Simulation summary

Sc₆Ru₄FeCo (space group #51), 2 + 2 superlattice / PET-OMat-S (machine-learned potential) / bulk modulus 110 GPa
CuAl (space group #221) / PET-OMat-S (machine-learned potential) / volume 13 Å³ per atom; vs lab value: CuAl (C2/m): volume = 14.03 Å³/atom (diffraction)
RhPt₂AlGa (space group #65), 1 + 1 superlattice / DFT-r2SCAN / volume 15 Å³ per atom
α-Ta2C (space group P-3m1) / rev-vdW-DF2 / density of states within about 0.4 eV of the Fermi level 0.277 states/eV per atom / shear modulus (Hill average) 146.9 GPa / Young's modulus (Hill average) 371.9 GPa / elastic constant C11 481.5 GPa / elastic constant C12 164.4 GPa / elastic constant C13 145.3 GPa
CaFe2Ni3 (space group P6/mmm) / TPSS / magnetic moment 1.2 μB per atom
MnSeTe, 2D slab / HSE03 / density of states within about 0.2 eV of the Fermi level 0.285 states/eV per atom / spin polarisation near the Fermi level 69.31 % / largest spin moment on one atom 3.817 μB
Cr₂FeAl (space group #71) / SOGGA / density of states within about 0.4 eV of the Fermi level 0.781 states/eV per atom
Hg₅ZnSe₂Te₄ (space group #156) / Stillinger-Weber (force field) / elastic constant C44 15.32 GPa / highest zone-centre vibration of the computed cell 282.6 cm⁻¹ / Poisson's ratio (Hill average) 0.341 / longitudinal speed of sound in a polycrystal 3.006 km/s / transverse speed of sound in a polycrystal 1.478 km/s / elastic Debye temperature 157.5 K